Computed values

compound, space group, expt., theory, volume [Å³ per atom]
RuIrB4, Pmm2, -, r2SCAN meta-GGA, 9.2
Nb5SeS, I4mm, -, r2SCAN meta-GGA, 18.4
Li2Se2, P63/mmc, -, r²SCAN+rVV10, 19.1
Pb2P2Se6, R-3, -, r²SCAN+rVV10, 27.8
Tl2Na5K5O8, Pmc21, -, r2SCAN meta-GGA, 17.3
AlHo2Si2, Immm, volume 19.78 Å³/atom (diffraction), r2SCAN meta-GGA, 19.9
Pt3Bi2, P-6m2, -, r²SCAN+rVV10, 21.1
VLiK2O4, I-4, VLiK2O4 (C2/m): volume 15.24 Å³/atom (diffraction), r2SCAN meta-GGA, 15.0
Sn3PbNiBa, Cmcm, -, r2SCAN meta-GGA, 26.2
LuRhIr2B2, Cmmm, -, r²SCAN+rVV10, 13.0
ZnLiGe, F-43m, ZnLiGe (P-6m2): volume 16.49 Å³/atom (diffraction), r2SCAN meta-GGA, 17.2
UCr2O6, P-31m, volume 11.07 Å³/atom (diffraction), r²SCAN+U, 11.2
Li4Al2Si, R-3m, -, r2SCAN meta-GGA, 15.3
PbAcO2Cl, Cmcm, -, r2SCAN meta-GGA, 21.2
PtPdTe2, P-3m1, -, r²SCAN+rVV10, 21.6
MoTe4I, P-1, -, rev-vdW-DF2, 32.3